DFT results

crystal  symmetry  case  functional  remark  result  measured
Ga2SeS  R3m, No. 160  +0.5% axial strain in the [1-100] direction  r2SCAN+D3(BJ)  -  lowest ω_opt(Γ) (< 0 if imaginary) 20.18 cm-1  -
CsKAg2ZrS4  P2, No. 3  -  SCAN+rVV10  -  enthalpy of formation -1.23 eV per atom  -
SrBaTi2N4  P4mm, No. 99  -  DFT-r2SCAN  -  ρ 5.111 g/cc; mean NN distance 2.119 angstrom; cell length a 3.938 angstrom; lattice constant c 7.891 angstrom; Ba-site bond length averaged over the 5 nearest neighbours 2.780 angstrom  -
CsRb3TeHI  Imm2  -  DFT-r2SCAN  -  calculated bandgap 2.54 eV  -
TaCo2B4  Immm, No. 71  -  WC  -  density of states within about 0.2 eV of the Fermi energy 0.280 states/eV per atom  -
ZnTe  F-43m  -  DFT-PBEsol  without LO-TO splitting  highest phonon wavenumber at q = 0 (without LO–TO splitting) 186 cm-1  highest zone-centre phonon = 177 cm⁻¹ (zinc blende, single crystal, 300 K, off-resonance Raman)
Be2SSe  I-42d, No. 122  at 8 GPa  DFT-r2SCAN  -  static relative permittivity 7.0  -
Ga3AlN4  Cm, No. 8  -  GFN1-xTB (tight binding)  -  average volume per atom 14.1 Å3/atom  -
CaAgPtGe2  I-4m2  -  DFT-r2SCAN  -  enthalpy of formation -0.53 eV per atom  -
K4H4TeS3  P1, No. 1  -  DFT-r2SCAN  without LO-TO splitting  highest phonon wavenumber at q = 0 (without LO–TO splitting) 4267 cm-1  -
Sr2SeH2  I4/mmm  -  DFT-PBEsol  -  lowest ω_opt(Γ) (< 0 if imaginary) 99.43 cm-1; mean electronic dielectric constant ε_∞ 5.237; n_∞ (orientational average) 2.288; Δn (n_e − n_o) 0.019  -
KSr2O6I  R-3, No. 148  -  PBEsol+D3(BJ)  without LO-TO splitting  highest phonon wavenumber at q = 0 (without LO–TO splitting) 711 cm-1  -
Ag2ZnSiSSe3  Cm, No. 8  -  DFT-r2SCAN  without LO-TO splitting  highest phonon wavenumber at q = 0 (without LO–TO splitting) 466 cm-1  -
Cd2SnGeN4  I-4, No. 82  -  DFT-HSE06  without LO-TO splitting  highest phonon wavenumber at q = 0 (without LO–TO splitting) 752 cm-1  -
Zr2RuVN4  P3m1, No. 156  -  MS-B86bl  -  enthalpy of formation -0.62 eV per atom  -
Sc3Cu2Zn3  P-62m, No. 189  -  TM  -  density of states within about 0.2 eV of the Fermi energy 0.832 states/eV per atom  -
ZrHfN2  P-6m2  -  DFT (LDA)  -  average volume per atom 11.3 Å3/atom  -
Cs2InScS4  P-3m1  -  r2SCAN-L  doubtful  hole conductivity effective mass (directional harmonic mean) 0.766 mₑ  -
BaIrNiCu  R3m, No. 160  -  DFT-HSE06  -  density of states within about 0.2 eV of the Fermi energy 0.268 states/eV per atom; ⟨v_F⟩ 5.554 10⁵ m/s; isotropic shear modulus μ (Hill approximation) 31.18 GPa; E_Hill 83.29 GPa; stiffness matrix element C11 212.9 GPa; stiffness matrix element C12 79.35 GPa  -
K4IBrCl2F4  Amm2  -4.5% biaxial strain in the (001) plane  DFT-PBEsol  -  lowest ω_opt(Γ) (< 0 if imaginary) 46.96 cm-1; mean electronic dielectric constant ε_∞ 2.668; n_∞ (orientational average) 1.633  -
Ba2LaRuO6  R-3, No. 148  -  DFT-HSE06  not the ground state  max. atomic spin moment m_s 1.887 μB  Ba2LaRuO6 (P-1): ordered moment = 1.96 μB (powder, for Ru, neutron diffraction)
L12 MnNi3  Pm-3m, No. 221  biaxial ε_∥ = -0.8%, (001) plane  optB88-vdW  -  density of states within about 0.2 eV of the Fermi energy 1.099 states/eV per atom; ⟨v_F⟩ 2.431 10⁵ m/s; spin polarization near E_F 5.84 %; max. atomic spin moment m_s 3.147 μB; strain energy 1.077 meV/atom; direction-averaged in-plane stress σ_ip (positive for tension) -1.970 GPa  unstrained MnNi3 (Pm-3m): ordered moment = 3.18 μB (powder, for Mn, ordered, W = 0.905, neutron diffraction)
In2SeBr4  I4/mmm, No. 139  -  DFT (LDA)  -  lowest ω_opt(Γ) (< 0 if imaginary) 25.25 cm-1  -
LaMg  Cmcm, No. 63  in the LaIn lattice  SG4  -  density of states within about 0.2 eV of the Fermi energy 2.106 states/eV per atom; ⟨v_F⟩ 2.007 10⁵ m/s  -
KTlZn2F6  Fm-3m, No. 225  -  DFT-r2SCAN  doubtful  hole conductivity effective mass (directional harmonic mean) 1.457 mₑ  -
NaPN2  Fd-3m, No. 227  -  RPA@r2SCAN  -  enthalpy of formation -0.36 eV per atom  -
Hf2Ta3N4  P-3m1, No. 164  -  DFT-r2SCAN  -  ρ 14.74 g/cc; mean NN distance 2.210 angstrom; cell length a 3.122 angstrom; lattice constant c 12.75 angstrom; average distance from the Ta site to its first coordination shell 2.211 angstrom  -
SnBi4S7  P-3m1, No. 164  -2.4% axial strain in the [11-20] direction  rVV10  without LO-TO splitting  highest phonon wavenumber at q = 0 (without LO–TO splitting) 254 cm-1  -
Sn3Ge3S4Te2  Cm, No. 8  -  DFT-PBEsol  -  compression modulus 37 GPa  -
Sc2Mg  Cmcm  -  SOGGA  -  average volume per atom 23.0 Å3/atom  -
Ag4LaY  F-43m  -  rSCAN  -  density of states within about 0.2 eV of the Fermi energy 0.970 states/eV per atom  -
InScGe2O7  C2  -  r2SCANh  -  calculated E_g^dir 4.540 eV  -